Computed values

F3LiOV (P21, monoclinic)
functional: PBE+U
magnetization M: 0.17 μB/atom

CoTi (Pm-3m, cubic)
functional: PBE
remark: not the ground state; doubtful
magnetization M: 0.44 μB/atom

Fe3MnNiPt3 (P2/m, monoclinic)
functional: LDA
magnetization M: 1.65 μB/atom

MoN2V (P4/mmm, tetragonal), external pressure of 9 GPa
functional: revTPSS
remark: doubtful
magnetization M: 0.12 μB/atom

HfTi2VN4 (P2/m)
functional: AM05
magnetization M: 0.02 μB/atom

AgFeMnO4 (Pnma)
functional: r2SCAN
magnetization M: 1.14 μB/atom

lithium metavanadate (C2/c, monoclinic)
functional: r2SCAN
magnetization M: 0.00 μB/atom

C2CuFe7 (P4/mmm, tetragonal), ε_biax = -0.5% in the (001) plane
functional: LDA
magnetization M: 1.30 μB/atom

iron telluride (P63/mmc, hexagonal)
functional: PBEsol
magnetization M: 1.11 μB/atom

AgCo4Cu3 (I4/mmm, tetragonal), uniaxial strain ε = +0.8% along [001]
functional: revPBE
magnetization M: 0.87 μB/atom

NiAs-type chromium(II) selenide, shear strain of +5.4% between the [1-100] and [0001] directions
functional: HSE06
remark: not the ground state
magnetization M: 2.00 μB/atom

Ag2O8SnV3 (Cc, monoclinic)
functional: r2SCAN
magnetization M: 0.00 μB/atom

AgNaNi2O3 (P212121, orthorhombic)
functional: r2SCAN
magnetization M: 0.00 μB/atom

Ba2NaO6Ru (Fm-3m, cubic)
functional: r2SCAN
magnetization M: 0.10 μB/atom

FePt (R-3m, rhombohedral), ε_biax = -1% in the (0001) plane
functional: PBEsol
remark: not the ground state
magnetization M: 0.00 μB/atom
measured: unstrained FePt (P4/mmm): net moment = 1.7 μB/atom

NiCu (C2/m)
functional: PBE
magnetization M: 0.12 μB/atom